Calculated properties

r2SCAN run on molybdenum sesquisulfide (Mo2S3) (No. 11), +1.5% uniaxial strain along [010] finished: average volume per atom = 16.8 Å^3/atom; vs experiment: unstrained Mo2S3 (P21/m): volume 16.48 Å³/atom (diffraction)
PET-MAD-S 1.6+D3(BJ) (machine-learned potential) run on Br1 Cl1 F1 H3 Si1 (No. 62) finished: average volume per atom = 19.3 Å^3/atom
PET-OMAD-S (machine-learned potential) run on zirconium monotelluride (ZrTe) (No. 187), +1.2% uniaxial strain along [11-20] finished: average volume per atom = 23.5 Å^3/atom; vs experiment: unstrained ZrTe (P-6m2): volume 23.63 Å³/atom (diffraction)
HSE06 run on Ge4 Nb1 Ni4 W3 (No. 6), +0.75% biaxial strain in the (001) plane finished: average volume per atom = 13.6 Å^3/atom